{"compound": "PtBi2 (platinum dibismuthide)", "space_group": "P-3m1", "method": "WC", "DOS within ~0.2 eV of EF [states/eV per atom]": 0.607, "average Fermi velocity [10⁵ m/s]": 8.253}
{"compound": "Ru3Rh", "space_group": "P-6m2", "system": "-1% biaxial strain in the (0001) plane", "method": "PET-MAD-S 1.6 (machine-learned potential)", "E_strained − E_unstrained [meV atom⁻¹]": 4.817, "mean biaxial stress (tension positive) [GPa]": -5.831}
{"compound": "Fe5Ni3", "space_group": "C2", "method": "PBEsol", "DOS within ~0.2 eV of EF [states/eV per atom]": 0.837, "spin polarization near the Fermi level [%]": -29.78, "largest atomic spin magnetic moment [μB]": 2.540}
{"compound": "SiO2", "space_group": "Fd-3m", "system": "-1% biaxial strain in the (110) plane", "method": "HSE06", "computed bandgap energy [eV]": 7.11, "observed": "unstrained SiO2 (amorphous, fused silica): band gap = 9.0 eV (298 K)"}
{"compound": "GeSiN2O", "space_group": "Cm", "method": "LDA", "remark": "doubtful", "direction-averaged hole mass mh (harmonic mean) [m0]": 2.801}
{"compound": "HfZrO4 (HZO)", "space_group": "P-4m2", "system": "+1.6% biaxial strain in (110), no Poisson relaxation", "method": "PBEsol", "computed minimum direct band gap [eV]": 4.226}
{"compound": "NaMnP2O7", "space_group": "P-1", "method": "PBE+U", "largest atomic spin magnetic moment [μB]": 3.920}
{"compound": "CuPt-ordered Ga2PAs", "space_group": "R3m", "method": "r2SCAN+D3(BJ)", "volume [A^3/atom]": 21.4}
{"compound": "chalcopyrite-type zinc germanium phosphide", "method": "PBE", "direction-averaged hole mass mh (harmonic mean) [m0]": 0.176, "observed": "hole mass = 0.5 m_e (260 to 430 K, transport)"}
{"compound": "ZnS (zinc sulfide)", "space_group": "P3m1", "system": "under biaxial strain of -2.4% in the (0001) plane", "method": "PBE", "volume [A^3/atom]": 19.5, "observed": "unstrained ZnS (10-layer polytype, P63mc): volume = 19.76 Å³/atom (diffraction)"}
{"compound": "CsSnClIBr", "space_group": "P4/mmm", "system": "[100] axis strained uniaxially by +2.4%", "method": "r2SCAN", "remark": "doubtful", "E_strained − E_unstrained [meV atom⁻¹]": 2.868}
{"compound": "Pt3GeSe4", "system": "sheet", "method": "PBEsol", "remark": "doubtful: it includes the strain energy of another functional's geometry", "formation enthalpy [eV per atom]": 0.13}